DFT results

PBEsol gives LaOs3Si2 [P6/mmm] (+1% uniaxial strain along [11-20]) a lattice parameter c of 3.739 Å, a density of 12.72 g cm⁻³, a mean distance to the closest neighbouring atom of 2.582 Å, a smallest first-neighbour distance of lanthanum of 3.184 Å, a maximum first-shell bond length around lanthanum of 3.739 Å and an average lateral strain of -0.362 %. PBEsol gives Ge3SiO8 [R-3] (biaxially strained by +1.2% in the (0001) plane) a calculated minimum direct energy gap of 1.403 eV. In experiments on unstrained PbF2 (CaF2 type, Fm-3m), the band gap is 5.0 eV (approximate). HSE06@PBE gives lead(II) fluoride [P41212] (fixed SnF2 cell) a calculated VBM–CBM gap of 5.4 eV. WC gives an atomically thin sheet of VWSe4 (vanadium tungsten selenide) a magnetization M of 0.1 μB per atom. SCAN gives H2Mg2SiO5 [Imm2] an electron effective mass of 0.47 m0. CHGNet 0.3.0 (machine-learned potential) predicts that In2PAs [Cm] (biaxially strained by +1.6% in the (001) plane) has an energy relative to the unstrained structure of 1.552 meV per atom and an average in-plane stress (tensile positive) of 0.508 GPa. PBEsol predicts that t-zirconium dioxide (+1.2% axial strain in the [110] direction) (remark: doubtful) has a hole effective mass (harmonic mean over directions) of 1.438 m0. PBE+D3(BJ) gives VSnS2Se2 [P3m1] (biaxially strained by +1% in the (0001) plane) a magnetization M of 0.2 μB per atom. r²SCAN+rVV10 predicts that Ga2YBN4 [P3m1] has a volume per atom of 11 Å^3/atom. r2SCAN gives silver(I) selenide [Cmcm] (relaxed from Cmcm) a bulk modulus B of 30 GPa. Experiment gives unstrained Ag3AsS3 (C2/c) a volume of 21.53 Å³/atom (diffraction). LDA gives xanthoconite (silver thioarsenite) (-1% axial strain in the [001] direction) a volume per atom of 20 Å^3/atom. PET-OMat-S (machine-learned potential) predicts that KScN2I2 [P4/mbm] has a volume per atom of 31 Å^3/atom.